compound, symmetry, case, observed, functional, remark, result
In5N2P3, R3m, -, -, GGA-PBEsol, -, density of states within about 0.2 eV of the Fermi energy 0.099 states/eV per atom
GaAlNAs, Pmc21, "O substituting for N, 12.5% O", -, GGA-PBE, -, density of states within about 0.4 eV of the Fermi energy 0.090 states/eV per atom
Li8SO3, Pm-3m, -, -, r²SCAN, -, mean atomic volume 9.7 A^3/atom
cubic perovskite barium titanate, -, -, "a = 4.006 Å (cubic perovskite, ceramic, powder XRD Rietveld), density = 6.02 g/cm³ (cubic)", GGA-PBE, -, unit cell dimension a 4.021 Å; calculated density 5.954 g/cm^3; average nearest-neighbor distance 2.177 Å; average distance from Ti to its 6 nearest neighbors 2.011 Å
MoSeTe, P63mc, -, -, PBE+D3(BJ), -, ΔHf -0.45 eV per atom
SnSi2O6, C2, -, -, GGA-PBE, -, mean atomic volume 14.9 A^3/atom
Pb3C2Ge(11-20) surface, P3m1, d_slab = 5.9 Å, -, GGA-PBEsol, -, electron affinity (EA) 3.83 eV
ordered Cs0.25Rb0.75H, Pm-3m, "neutral cesium-on-rubidium antisite (CsRb), vs. pure elements, 32 atoms/cell", -, GGA-PBEsol, -, ΔEf -0.03 eV
BaAl2P2(11-20) surface, P63/mmc, d_slab = 4.0 Å, -, GGA-PBE, -, surface energy γ 0.46 J/m^2
Na3Cl2I, P-3m1, -, -, GGA-PBE, -, lowest optical-branch frequency at the BZ center (negative for an imaginary mode) 55.66 cm-1; mean high-frequency relative permittivity 2.836; direction-averaged n(0) 1.684; birefringence n∥ − n⊥ relative to the optic axis -0.033
ordered Cd0.5Zn0.5S, P3m1, "neutral native zinc interstitial (Zn_i), vs. pure elements, 36 atoms/cell", -, GGA-PBEsol, -, ΔEf 2.19 eV
beta-Sn-type indium antimonide(100) surface, -, d_slab = 11.6 Å, -, GGA-PBE, -, density of states within about 0.2 eV of the Fermi energy 0.434 states/eV per atom
AgFeGa4Se8, P1, "bismuth at the selenium position (BiSe) (site 2 of 4), site fraction 1/16", -, PET-OMat-S (machine-learned potential), -, substitution energy E_sub 1.20 eV
cadmium telluride, -, -, volume = 34.01 Å³/atom (diffraction), Stillinger-Weber (force field), -, mean atomic volume 34.4 A^3/atom
α-cadmium sulfate, -, -, formation enthalpy = -222.22 kcal/mol (291 K), PBE+D3, doubtful: it includes the strain energy of another functional's geometry, ΔHf -1.44 eV per atom
Y2Ni2Al, Immm, "(100) surface, 6.2 Å film", -, GGA-PBEsol, -, density of states within about 0.2 eV of the Fermi energy 0.847 states/eV per atom